Computed values

[r2SCAN] SnGe₇ (P4̄3m) (remark: without LO-TO splitting): maximum zone-center phonon frequency (no LO-TO splitting) = 275 cm⁻¹ [observed: Ge0.875Sn0.125 (alloy, diamond cubic, biaxially strained, Fd-3m): highest zone-centre phonon 295 cm⁻¹ (film, 125 K, Raman spectroscopy)]
[r2SCAN] SrBiO(BO3) (P21/c) (remark: without LO-TO splitting): maximum zone-center phonon frequency (no LO-TO splitting) = 1287 cm⁻¹
[r²SCAN+rVV10] InAlP₂S₈ (P222) (remark: without LO-TO splitting): maximum zone-center phonon frequency (no LO-TO splitting) = 595 cm⁻¹
[r2SCAN] Ag₃SnF₇ (Cm) (remark: without LO-TO splitting): maximum zone-center phonon frequency (no LO-TO splitting) = 538 cm⁻¹
[r²SCAN+U+rVV10] CrSbF10 (P21/c) (remark: without LO-TO splitting): maximum zone-center phonon frequency (no LO-TO splitting) = 839 cm⁻¹
[r²SCAN+U] BaLa2Cr2O7 (I4/mmm) (remark: without LO-TO splitting): maximum zone-center phonon frequency (no LO-TO splitting) = 631 cm⁻¹
[r²SCAN+rVV10] zinc-blende HgSe (F4̄3m) (remark: without LO-TO splitting): maximum zone-center phonon frequency (no LO-TO splitting) = 121 cm⁻¹ [observed: highest zone-centre phonon 133 cm⁻¹ (90 K, Raman scattering)]
[r²SCAN+rVV10] YSbSe3 (P21/m) (remark: without LO-TO splitting): maximum zone-center phonon frequency (no LO-TO splitting) = 219 cm⁻¹
[r2SCAN] Rb₂K₃IO₆ (C2/m) (remark: has imaginary modes; without LO-TO splitting): maximum zone-center phonon frequency (no LO-TO splitting) = 634 cm⁻¹
[r²SCAN+rVV10] MgCdSn₂P₄ (I4̄) (remark: without LO-TO splitting): maximum zone-center phonon frequency (no LO-TO splitting) = 369 cm⁻¹
[r2SCAN] ZnBe2Se3 (Cc) (remark: without LO-TO splitting): maximum zone-center phonon frequency (no LO-TO splitting) = 523 cm⁻¹
[r²SCAN+U] Sr₂CoMoO₆ (P1̄) (remark: without LO-TO splitting): maximum zone-center phonon frequency (no LO-TO splitting) = 803 cm⁻¹
[r2SCAN] Ga₃AlN₄ (P4̄3m) (remark: without LO-TO splitting): maximum zone-center phonon frequency (no LO-TO splitting) = 712 cm⁻¹
[r²SCAN+rVV10] Ba₂MgGa₂As₄ (C2/m) (remark: without LO-TO splitting): maximum zone-center phonon frequency (no LO-TO splitting) = 273 cm⁻¹
[r2SCAN] Ba₃GeO₅ (P4/ncc) (remark: without LO-TO splitting): maximum zone-center phonon frequency (no LO-TO splitting) = 768 cm⁻¹
[r2SCAN] RbVO₃ (Pbcm) (remark: without LO-TO splitting): maximum zone-center phonon frequency (no LO-TO splitting) = 994 cm⁻¹
[r²SCAN+U] Mn2ZrSnO6 (R3) (remark: without LO-TO splitting): maximum zone-center phonon frequency (no LO-TO splitting) = 722 cm⁻¹
[r2SCAN] Pr3Si2S8Cl (C2/c) (remark: has imaginary modes; without LO-TO splitting): maximum zone-center phonon frequency (no LO-TO splitting) = 570 cm⁻¹
[r²SCAN+U] SrVO₃ (P1̄) (remark: without LO-TO splitting): maximum zone-center phonon frequency (no LO-TO splitting) = 823 cm⁻¹
[r²SCAN+rVV10] Ba₃LaBiS₆ (R3̄c) (remark: without LO-TO splitting): maximum zone-center phonon frequency (no LO-TO splitting) = 297 cm⁻¹
[r²SCAN+U] FeTiO₃ (P1) (remark: without LO-TO splitting): maximum zone-center phonon frequency (no LO-TO splitting) = 688 cm⁻¹ [observed: FeTiO3 (ilmenite, R-3): highest zone-centre phonon 681.7 cm⁻¹ (300 K, Raman spectroscopy)]
[r2SCAN] Na3IrO4 (Cmmm) (remark: without LO-TO splitting): maximum zone-center phonon frequency (no LO-TO splitting) = 674 cm⁻¹
[r2SCAN] Gd₂MgIrO₆ (P2₁/c) (remark: without LO-TO splitting): maximum zone-center phonon frequency (no LO-TO splitting) = 684 cm⁻¹
[r2SCAN] orthorhombic perovskite HoGaO₃ (remark: without LO-TO splitting): maximum zone-center phonon frequency (no LO-TO splitting) = 680 cm⁻¹
[r2SCAN] florenskyite (TiFeP) (remark: without LO-TO splitting): maximum zone-center phonon frequency (no LO-TO splitting) = 409 cm⁻¹
[r²SCAN+U] Bi₂AlCrO₆ (R3) (remark: without LO-TO splitting): maximum zone-center phonon frequency (no LO-TO splitting) = 721 cm⁻¹
[r2SCAN] KHoBeF₆ (P2₁/m) (remark: without LO-TO splitting): maximum zone-center phonon frequency (no LO-TO splitting) = 861 cm⁻¹
[r²SCAN+rVV10] HgCdTe₂ (Pmn2₁) (remark: without LO-TO splitting): maximum zone-center phonon frequency (no LO-TO splitting) = 153 cm⁻¹
[r2SCAN] La3MnFeS7 (P63) (remark: without LO-TO splitting): maximum zone-center phonon frequency (no LO-TO splitting) = 378 cm⁻¹
[r2SCAN] Ba₃CaGe₂O₆ (P3̄m1) (remark: has imaginary modes; without LO-TO splitting): maximum zone-center phonon frequency (no LO-TO splitting) = 717 cm⁻¹
[r2SCAN] La₂O₂Te (P6₃/mmc) (remark: without LO-TO splitting): maximum zone-center phonon frequency (no LO-TO splitting) = 523 cm⁻¹
[r2SCAN] ZrIr (Cmcm) (remark: without LO-TO splitting): maximum zone-center phonon frequency (no LO-TO splitting) = 235 cm⁻¹